At the SevenNet-0 (machine-learned potential) level, stannite-type silver zinc tin sulfide shows a mean atomic volume of 24 A^3/atom.

According to PBE+D3(BJ), S3 Se3 Sn2 Zr1 [P3m1] has a density of 5.149 g/cm^3, an average nearest-neighbor distance ⟨d$_{NN}$⟩ of 2.636 angstrom, a unit-cell parameter a of 3.731 angstrom, a lattice parameter c of 17.70 angstrom and a Sn-site bond length averaged over the 6 nearest neighbours of 2.650 angstrom.

Experimentally, CdTe (zincblende, F-43m) at ambient pressure has a static permittivity of 10.2 (300 K). According to PBEsol, cadmium telluride (at p = 1 GPa) (remark: doubtful) has a low-frequency dielectric constant of 12.

According to revPBE, the palladium platinum silicide PdPt$_{3}$Si$_{4}$ [Pm] (lattice parameters set to PdNi$_{3}$Si$_{4}$ values) has a calculated band gap E$_{g}$ of 0.0 eV.

According to PBE, NiCu [Cmmm] has a unit-cell parameter a of 2.614 angstrom, a lattice constant b of 4.163 angstrom, a lattice parameter c of 4.179 angstrom, a density of 8.929 g/cm^3, an average nearest-neighbor distance ⟨d$_{NN}$⟩ of 2.458 angstrom and a minimum first-shell coordination distance d$_{min}$ of Ni of 2.458 angstrom.

According to PET-OMat-S (machine-learned potential), the scandium indium nitride Sc$_{5}$In$_{2}$N$_{7}$ [I4/mmm] has an elastic modulus C$_{44}$ of 130.4 GPa, a ν$_{VRH}$ of 0.223, a longitudinal sound velocity v$_{l}$ (polycrystalline) of 7.955 km/s, a transverse acoustic velocity v$_{T}$ in polycrystalline form of 4.752 km/s and a Debye temperature derived from elastic moduli of 684.2 K.

According to mBJ, MgZnO2 [R-3m] (+2% biaxial strain in the (0001) plane) has a CBM effective mass of 0.38 m₀.

According to PBE, the Fe-Ni-Zn compound Fe$_{3}$Ni$_{5}$Zn$_{2}$ [P4/mmm] has a heat of formation of -0.1 eV per atom.

According to PBEsol, YRe2SiC [Cmcm] (-1.5% uniaxial strain along [100]) has a unit-cell parameter a of 3.855 angstrom, a lattice constant b of 10.84 angstrom, a lattice parameter c of 7.270 angstrom, a density of 10.96 g/cm^3, an average nearest-neighbor distance ⟨d$_{NN}$⟩ of 2.188 angstrom and a minimum first-shell coordination distance d$_{min}$ of C of 1.932 angstrom.

Experiment gives NbN (Fm-3m) a bulk modulus of 319 GPa (on a polycrystal). At the PBE level, rock-salt niobium nitride (remark: doubtful) shows a bulk modulus B of 309 GPa.

According to HSE06, the mercury zinc selenide HgZnSe$_{2}$ [P3m1] has a calculated smallest direct gap of 0.761 eV.

At the MEAM (force field) level, the Mn-Fe-Ni compound Mn$_{2}$FeNi [P4/mmm] (under biaxial strain of -2.25% in the (100) plane) shows an E$_{strain}$ of -4.789 meV per atom and a mean in-plane normal stress in the tension-positive convention of 3.617 GPa.